C22H18O8 (P-1): theory against experiment

Volume
- calculated, r2SCAN+rVV10: 9.12 Å³/atom
- experiment: 9.90 Å³/atom (298 K, diffraction)